First-principles data

formula; space group; case; theory; remark; result; experimental value
Dy2 O2 Se1; No. 164; -; GGA-PBEsol; -; "density ρ 8.607 g/cm³; avg. NN distance rNN 2.393 Å; unit-cell edge length a 3.793 Å; cell parameter along the c axis 6.751 Å; ⟨d⟩ from the Dy site to its 4 NNs 2.258 Å"; a = 3.832 Å (single crystal, 100 K, single-crystal X-ray diffraction)
zirconium disulfide (ZrS2); No. 186; +1.2% uniaxial strain parallel to [0001]; r2SCAN+D3(BJ); -; volume per atom 23.2 Å³/atom; -
As3 In5 P2; No. 44; -; PET-OMat-S+D3(BJ) (machine-learned potential); -; formation enthalpy -0.17 eV/atom; -
Bi3 Sc1 Se4 Te2; No. 8; -; r2SCAN+D3(BJ); -; formation enthalpy -0.71 eV/atom; -
Al1 In3 Sb4; No. 215; -; HISS; -; theoretical smallest direct gap 1.097 eV; -
Ge2 Mo5 V1; No. 115; lattice parameters set to TiMo5Ge2 values; r²SCAN; -; "avg. NN distance rNN 2.529 Å; ⟨d⟩ from the V site to its 14 NNs 2.867 Å"; -
zinc-blende magnesium telluride; -; -; HSE; -; volume per atom 33.7 Å³/atom; MgTe (P63mc): volume 33.00 Å³/atom (diffraction)
Al1 Cd1 P1 Se1; No. 160; -; WC; -; volume per atom 23.9 Å³/atom; -
TaSn3S5TeSe2; Pm; -; SOGGA; doubtful: it includes the strain energy of another functional's geometry; excess enthalpy over a mechanical mixture of Pm TaSn3S5Se3 and Pm TaSn3S5Te3 3.201 meV/atom; -
Cd1 H6 Ir1 Na1; No. 216; P = 2.5 GPa; GGA-PBEsol; -; volume per atom 8.8 Å³/atom; -
PoCl; C2/m; +2.25% biaxial strain in the (001) plane; HISS; -; theoretical bandgap 1.19 eV; -
NbVIr2; P4/mmm; -; optB88-vdW; -; "density of states N(E) averaged over approximately EF ± 0.2 eV 0.891 states/eV per atom; avg. Fermi velocity vF 4.189 10⁵ m/s"; -